Calculated properties

r2SCAN+rVV10 run on GaAsO4 (P21/c) finished: density = 6.13 g/cm³, cohesive energy = 4.62 eV/atom [measured: GaAsO4 (hexagonal, P3121): density = 4.2 g/cm³]
r2SCAN+U run on TiIrF5 (P-1) finished: calculated band gap = 0.0 eV
r2SCAN+rVV10 run on orthorhombic InC (Pma2) finished: density = 6.03 g/cm³, energy above competing phases = 15 meV/atom, cohesive energy = 5.16 eV/atom, states at Fermi level = 0.22 per eV per atom
r2SCAN+rVV10 run on monoclinic NiSb2Te5 (C2/m) finished: formation energy = -0.1 eV per atom
r²SCAN run on tetragonal TiMn3N3 (P4/mmm) finished: formation energy = -0.9 eV per atom
r²SCAN run on cubic Bi8Ba21Br18 (Fm-3m) finished: net magnetic moment = 0.0 μB per atom
r²SCAN run on monoclinic Cu11O6 (P21/c) finished: volume = 11 Å³ per atom
r²SCAN run on LaHfFe2 (P2/m) finished: net magnetic moment = 0.9 μB per atom
r²SCAN run on rhombohedral Hf3YN3 (R3m) finished: formation energy = -1.7 eV per atom
r²SCAN run on (001)-oriented tetragonal Fe2ZrGe2 surface (I4/mmm) finished: surface energy = 1.5 J/m²
r²SCAN run on monoclinic Ga9Mn12Nb4Zr2C9 (C2/m) finished: net magnetic moment = 0.0 μB per atom
r2SCAN+U run on CuMgV2O6 (P-1) finished: volume = 11 Å³ per atom
r2SCAN+rVV10 run on monoclinic Y2C3Sb (Cm) finished: net magnetic moment = 0.0 μB per atom
r²SCAN run on monoclinic AuPdV (C2) finished: volume = 15 Å³ per atom
r²SCAN run on trigonal Th2PON (P3m1) finished: net magnetic moment = 0.0 μB per atom
r2SCAN+rVV10 run on (110)-oriented tetragonal SnCaN2 surface (I-42d) (remark: may be polar) finished: surface energy = 1.6 J/m²
r²SCAN run on Ca2SiO4 (C2/c) finished: density = 3.20 g/cm³, energy above competing phases = 51 meV/atom, cohesive energy = 6.16 eV/atom [measured: Ca2SiO4 (larnite (β), P21/c): density = 3.28 g/cm³ (measured specific gravity)]
HSE run on monoclinic BiO2 (C2/c) finished: calculated band gap = 2.4 eV [measured: band gap = 2.0 eV (powder)]
r2SCAN+rVV10 run on rhombohedral TaGaCo2S6 (R3m) finished: calculated band gap = 0.0 eV
r2SCAN+rVV10 run on monoclinic Mg3O5Se (P2/c) finished: density = 4.10 g/cm³, energy above competing phases = 65 meV/atom, cohesive energy = 4.79 eV/atom
r²SCAN run on rhombohedral Zr2MnYN4 (R3m) finished: shear modulus = 102 GPa, Young's modulus = 260 GPa
r²SCAN run on hexagonal Al5Pd7Mn6 (P-62m) finished: density = 7.50 g/cm³, cohesive energy = 4.23 eV/atom, states at Fermi level = 0.411 per eV per atom
r2SCAN+U run on Ni3VO5 (P-1) finished: density = 5.70 g/cm³, energy above competing phases = 22 meV/atom
r²SCAN run on orthorhombic Mo2Nb2Ba3O12 (Fdd2) finished: volume = 14 Å³ per atom